We ran HSEsol, of the electrons alone, at long wavelengths on Ga<sub>2</sub>Te<sub>3</sub> (Cc, no. 9) and found that its refractive index is 3.059 and its birefringence is 0.115.
We ran r2SCAN with the coupling to phonons on BeHo<sub>5</sub>S<sub>4</sub> (I4/m, no. 87) and found that its γ (r2SCAN) is 7.99 mJ/(mol K²).
When zinc-blende MgSe is calculated with r2SCANh, the total magnetic moment per atom is 0.00 μB per atom.
When Ca<sub>6</sub>HfO<sub>8</sub> (Fm-3m, no. 225) is calculated with an optimally tuned hybrid (PBE-based), the SR exact-exchange weight from optimal tuning is 29.9 % and the Wannier function spread (tuning orbital) is 1.13 Å².
We ran DFT-r2SCAN on Al<sub>3</sub>Cs<sub>2</sub>F<sub>12</sub>Li (R-3m, no. 166) and found that its bulk modulus B is 58 GPa.
When rock-salt HfN is calculated with DFT-r2SCAN, the calculated bandgap energy is 0.00 eV. Experiment gives HfN (Fm-3m) a band gap of 0 eV (a metal, no gap).
When Ni3Rh5 (Cmmm) is calculated with DFT-r2SCAN, the bulk modulus B is 236 GPa.
When MgHgSe2 (I-42d) is calculated with DFT-HSE06, the calculated direct band gap is 1.65 eV and the calculated E<sub>g</sub> (with SOC) is 1.54 eV.
When Mn<sub>2</sub>Pd<sub>9</sub>Ta (P4/mmm, no. 123) is calculated with DFT-r2SCAN, the ρ is 11.52 g/cm3, the energy relative to the most stable decomposition products is 16 meV/atom, the cohesive energy E<sub>c</sub> is 4.71 eV/atom and the electronic density of states at the Fermi level N(E<sub>F</sub>) is 0.51 per eV per atom.
We ran r2SCAN+rVV10 on S<sub>4</sub>Se<sub>2</sub>Ta<sub>3</sub> (C2/m, no. 12) and found that its shear modulus G is 31 GPa and its elastic modulus (E) is 77 GPa.
When AcPtGe3 (I4mm) is calculated with the Boltzmann equation for a metal (r2SCAN, scaled by Ziman's formula, with PBEsol's spin-orbit correction), the electrical resistivity due to phonon scattering at 77 K in the Ziman approximation, using r2SCAN with any correction for spin-orbit interaction is 3.36 μΩ cm.
We ran DFT-r2SCAN on PbCuAsS3 (Pmn21) and found that its mean atomic volume is 23.1 A^3/atom. Experiment gives PbCuAsS3 (Pmn21) a volume of 22.49 Å³/atom (diffraction).